Calculated properties

| Compound | Symmetry | Case | measured | Theory | Remark | Result |
|---|---|---|---|---|---|---|
| Pt1 Se2 Te2 Ti1 | P3m1, #156 | - | - | r2SCAN+D3(BJ) | - | density of states within about 0.2 eV of the Fermi level 0.292 states/eV per atom |
| La1 Pd5 | F4̄3m, #216 | - | - | vdW-DF-cx | - | density of states within about 0.2 eV of the Fermi level 0.881 states/eV per atom |
| Ti4Ir2Si3Ge | Imma | - | - | DFT-r2SCAN | - | density of states within about 0.4 eV of the Fermi level 0.487 states/eV per atom; energy relative to the Amm2 order 3.835 meV/atom |
| Fe1 Se4 | C2/m, #12 | at the lattice parameters of RuSe₄ | - | DFT-r2SCAN | doubtful: the average over energy may be far from the value at the Fermi level itself, and can even change the other way | density of states within about 0.2 eV of the Fermi level 0.230 states/eV per atom |
| Al1 Fe1 Se4 Sr1 | P4/nbm, #125 | at 1 gigapascals | - | DFT-PBEsol | - | net magnetic moment 0.67 μB per atom |
| O4 Se1 Te1 | P1̄, #2 | - | - | PBEsol+D3(BJ) | - | mean electron effective mass 0.69 electron masses |
| FePt4Ni2Pd | Pm | - | - | EAM (force field) | - | lowest optical phonon at the zone centre (negative if imaginary) 48.34 cm⁻¹ |
| Al4 Co1 Ru3 | I4/mmm, #139 | +1.5% (110) biaxial strain, out-of-plane dimension fixed | - | revTPSS | - | density of states within about 0.2 eV of the Fermi level 0.676 states/eV per atom |
| Br6 In2 W1 | Fm3̄m, #225 | - | - | DFT (LDA) | - | density of states within about 0.2 eV of the Fermi level 0.874 states/eV per atom |
| Ga6 S3 Se2 Te1 | P3m1, #156 | uniaxial strain ε = +0.5% along [11̄00] | - | HSE06+D3 | - | mean transverse strain -0.067 % |
| Co1 Ga2 Hf1 | Cmcm, #63 | (100) in-plane biaxial strain of -1% | unstrained Co1 Ga2 Hf1 (I4mm): volume 15.17 Å³/atom (diffraction) | DFT-r2SCAN | - | volume 14.7 Å³ per atom |
| Bi3 Cs1 K1 | Fmmm, #69 | - | - | PET-MAD-S 1.6 (machine-learned potential) | doubtful: it relaxed to a cell whose proportions differ from the given one's by over 8% | lowest optical phonon at the zone centre (negative if imaginary) 23.73 cm⁻¹ |
| As1 S3 Sc3 | Cm, #8 | - | - | sX-LDA | - | onset of strong absorption (10 per μm) 2.665 eV; reflectance at 589 nm 20.98 %; refractive index at 589 nm 2.691; extinction coefficient at 589 nm 0.000; refractive index at 193 nm 1.334; extinction coefficient at 193 nm 1.384 |
| UAsTe | P4/nmm | +1.5% biaxial strain in the (001) plane | unstrained UAsTe (I4/mmm): ordered moment 1.29 μB (for U, neutron diffraction) | AM05 | - | density of states within about 0.2 eV of the Fermi level 2.801 states/eV per atom; spin polarisation near the Fermi level 87.11 %; largest spin moment on one atom 2.037 μB; energy relative to the unstrained cell 3.338 meV/atom; mean in-plane stress, positive in tension 1.655 GPa |
| Ta3Pd | Cmmm | at 12 GPa | - | DFT-r2SCAN | - | density of states within about 0.2 eV of the Fermi level 0.859 states/eV per atom; mean Fermi velocity 4.421 10⁵ m/s |
| TiNbV2Pd12 | I4/mmm | - | - | DFT-PBEsol | - | density 10.90 g/cm³; mean distance to the nearest neighbour 2.729 Å; lattice constant a 5.473 Å; lattice constant c 15.47 Å; mean distance from the Nb site to its 12 nearest neighbours 2.737 Å |